DFT results

r²SCAN run on NbRu2Al [Fm-3m, #225] finished: V/N = 14.6 A^3/atom [experimental value: volume = 14.43 Å³/atom (diffraction)]